Computed values

Cs$_{2}$SiSe$_{3}$ (C2/m, #12); r2SCAN+rVV10; computed band gap 2.59 eV
AlH$_{3}$ (aluminium hydride) (R-3c, #167); HSE06; computed band gap 3.46 eV [expt.: optical gap = 3.72 eV (powder, UV-vis diffuse reflectance absorption edge)]
BeSiP2 (I-42d); HSE06; computed band gap 1.85 eV
cubic boron monoarsenide; HSE06+D3; computed band gap 1.79 eV [expt.: band gap = 1.82 eV (cubic (zinc blende), single crystal, 300 K, UV-visible absorption)]
Bi$_{3}$Ba$_{4}$ (I-43d, #220); PBE; computed band gap 0.00 eV
NaHS (sodium bisulfide) (P2$_{1}$/m, #11); HSE06; computed band gap 4.49 eV
Ga$_{7}$Hg$_{2}$Cu$_{7}$Cl$_{32}$ (P1, #1); HSE06; computed band gap 1.94 eV
La$_{2}$CaH$_{8}$ (P-3m1, #164); r2SCAN; computed band gap 0.51 eV
ZnWS4 (I-4); HSE06; computed band gap 1.44 eV
AuLi$_{2}$Ge (F-43m, #216); PBE; computed band gap 0.00 eV
TmNdS$_{3}$ (Cmcm, #63); HSE06 (remark: 4f levels left out); computed band gap 1.44 eV
TaRb$_{2}$SbO$_{6}$ (Fm-3m, #225); r2SCAN; computed band gap 2.87 eV
GaSbO4 (I41md); r2SCAN+rVV10; computed band gap 1.77 eV
AlInSiSe$_{4}$ (I222, #23); HSE06; computed band gap 2.99 eV
Lu2MgS4 (Fd-3m); HSE06; computed band gap 2.88 eV
BaSrTi2O6 (R3m); HSE06; computed band gap 3.73 eV [expt.: Ba0.5Sr0.5TiO3 (alloy, Pm-3m): optical gap = 3.2 eV (film, spin-coated at 8000 rpm on Si(100), annealed 850 C, reflectance Tauc plot)]
AlCdAsSe (R3m, #160); DD-RSH-CAM with spin-orbit coupling; computed band gap 2.22 eV
Ru$_{2}$BaSb$_{2}$ (I4/mmm, #139), spin-unpolarized; r2SCAN; computed band gap 0.00 eV
Na5BrCl4 (I4/mmm); DD-RSH-CAM with spin-orbit coupling; computed band gap 8.16 eV
LuLiO$_{2}$ (I4$_{1}$/amd, #141); HSE06; computed band gap 5.90 eV
PbThF8 (I-4); r2SCAN+rVV10; computed band gap 3.78 eV
NiRbCsF$_{6}$ (F-43m, #216); r2SCAN; computed band gap 2.52 eV
CdPd (P4/mmm, #123); PBEsol; computed band gap 0.00 eV
Sc$_{2}$O$_{2}$Se (P-3m1, #164); HSE06; computed band gap 2.10 eV